crystal  symmetry  functional  result  experimental value
cubic RbPbBr3  Pm-3m  r2SCAN+rVV10  hole effective mass in the heaviest direction 0.17 m0; vertical energy spacing from the valence band edge to the next band below 1.87 eV; closest approach in energy of the next band to the lowest conduction band in the vicinity of the CBM 0.00 eV; minimum splitting between the top two valence bands near the VBM 1.77 eV  -
MoPt2Si3  Pmc2_1  r2SCAN  average volume per atom 15 Å³/atom  volume = 14.57 Å³/atom (293 K, diffraction)